Experiment gives NaN3 (C2/m) a bulk modulus of 17.56 GPa (equation of state). Within HSE06, NaN3 in I4/mcm is found to have a bulk modulus K at the HSE06 level of 30 GPa, a shear modulus (HSE06) of 11 GPa and a Young's modulus calculated with HSE06 of 29 GPa.

Rb₂UWSb₂O₁₂ in Pmc2₁, #26 was studied in HSE06, where its bulk modulus K at the HSE06 level equals 91 GPa, its shear modulus (HSE06) equals 59 GPa and its Young's modulus calculated with HSE06 equals 145 GPa.